Calculated properties

Compound  Symmetry  System  Method  Remark  Result  experimental value
Ni4TiHf3Ge4  Pm  -  r²SCAN  -  net spin moment 0.00 μB per atom  -
AlN  Fm-3m  temperature: 300, grain: 20  r²SCAN  -  largest eigenvalue of κ_lat (r2SCAN, phonon BTE, T = 300 K) 75.30 W/(m K); isotropic average of the lattice thermal conductivity tensor at 300 K without isotopic disorder (phonon Boltzmann equation, r2SCAN meta-GGA) 75.34 W/(m K); four-phonon scattering fraction for heat-carrying modes at 300 K from the Boltzmann transport equation with r2SCAN 5.6 %; Λ50 at 300 K (phonon BTE, r2SCAN) 66.4 nm; lattice contribution to the thermal conductivity along a at 300 K (Boltzmann transport, r2SCAN functional) 75.30 W/(m K); b-axis lattice thermal conductivity at 300 K from the Boltzmann transport equation with r2SCAN 75.30 W/(m K)  AlN (2H, P63mc): thermal conductivity 2.85 W/(cm K)
In4RaTe7  Pc  -  r²SCAN  -  net spin moment 0.00 μB per atom  -
BiB3O6  Pna21  -  r²SCAN  -  calculated E_gap 4.20 eV  BiB3O6 (C2): band gap 4.55 eV (single crystal)
monoclinic aluminium niobate  -  -  r2SCAN, quasi-harmonic to first order  -  αc (300 K, r²SCAN) 4.8 ppm/°C  -
PdCs2I2Cl4  I4/mmm  -  r2SCAN's bands fitted to HSE06's (with spin-orbit coupling)  -  HSE06+SOC band gap of the bands used 1.30 eV  -
MgK2Sb  P4/nmm  -  r²SCAN  -  net spin moment 0.00 μB per atom  -
CrVO4-type indium(III) phosphate  -  -  r²SCAN  -  E_form -2.25 eV atom⁻¹  -
Ti6FeSbO16  C2/m  -  PBEsol+U, on the structure from r2SCAN, of the electrons alone, at long wavelengths  -  refractive index 2.698; birefringence 0.252  -
Be12SiB6  P1  -  r²SCAN  -  density 2.24 g/cc; E_hull (compound itself excluded from the hull) 15 meV/atom; atomization energy per atom 4.64 eV atom⁻¹; Fermi-level density of states 0.11 per eV per atom  -
Al2Cu2TeSe3  C2  -  HSE  -  calculated E_gap 2.12 eV  -
BiLuO3  R3c  -  r²SCAN  -  V/N 15.2 Å3/atom  -
BaAg8  Imm2  (010) surface  r²SCAN  -  surface energy per unit area 0.70 J/m^2  -
beryllium telluride  F-43m  -  DD-RSH-CAM with spin-orbit coupling  -  calculated DD-RSH-CAM direct–fundamental gap difference Eg,dir − Eg 1.76 eV  -
monoclinic silicon arsenide  -  wavelength: 580, thickness: 500, diameter: 5, bias: 0, gap: HSE06, bands: semilocal, shift: -0.3  a photodiode's simulation (drift-diffusion from r2SCAN+rVV10 and HSE06, with an input set by hand)  with an input set by hand  PD bandwidth 34.76 GHz; QE (λ = 580 nm) 87 %; bandwidth × quantum efficiency 30.26 GHz; photodiode saturation current density 6277.3 A/cm²  -
Pd3S  Cmcm  -  GGA-PBEsol  -  V/N 15.2 Å3/atom  -
AlCoSi6  R-3  -  r²SCAN  -  E_form -0.01 eV atom⁻¹  -
ScRu2Ga  Fm-3m  -  r²SCAN  -  density 8.89 g/cc; atomization energy per atom 5.32 eV atom⁻¹; Fermi-level density of states 1.128 per eV per atom  -
OsFeNb2Sb2  P-4m2  -  r²SCAN  -  net spin moment 0.00 μB per atom  -
CAS2  P-3c1  (0001)-oriented surface  r²SCAN  -  surface energy per unit area 0.88 J/m^2  -
BHS  R3m  -  vdW-DF3-opt2  -  E_form -0.35 eV atom⁻¹  -
Mg3TeSe2  Cc  -  r2SCAN+rVV10  -  net spin moment 0.00 μB per atom  -
SrNaGe2O6  Fm-3m  (211)-oriented surface  r2SCAN+rVV10  -  surface energy per unit area 0.93 J/m^2  -
Cu4Mg4LiGe4  Pmm2  -  r2SCAN+rVV10  -  bulk modulus 81 GPa  -
ZrNb12N  I4/mmm  (001) surface  r²SCAN  -  surface energy per unit area 2.12 J/m^2  -
GaIn2N3  Cmc21  (010)-oriented surface  r2SCAN+rVV10  -  surface energy per unit area 1.75 J/m^2  -
ZnSi6P2  I41/amd  -  r²SCAN  -  density 2.78 g/cc; E_hull (compound itself excluded from the hull) 39 meV/atom; atomization energy per atom 4.17 eV atom⁻¹  -
ScIrAl  Cmcm  (011) surface  r²SCAN  -  workfunction 3.93 eV  -
Tl3InSb2Te2Se4  P2/m  -  r2SCAN, of the electrons alone, at long wavelengths  -  birefringence 0.375; refractive index 3.940  -
Nd2AlTiO5N  P21/m  gap: G0W0  the Bethe-Salpeter equation (on r2SCAN's bands)  -  Eb^BSE (lowest singlet exciton) 0.560 eV; energy of the first bright exciton relative to the lowest singlet exciton 472 meV; E(first non-dark singlet) − E(S1) 0.000 meV; E(S1) − E(T1) 122.6 meV  -
Zr7Sr2O16  R-3  -  r²SCAN  -  E_form -3.69 eV atom⁻¹  -
Mo6Nb5Hf  P4/mmm  -  r²SCAN  -  density 9.91 g/cc; E_hull (compound itself excluded from the hull) 52 meV/atom; atomization energy per atom 6.10 eV atom⁻¹; Fermi-level density of states 0.78 per eV per atom  -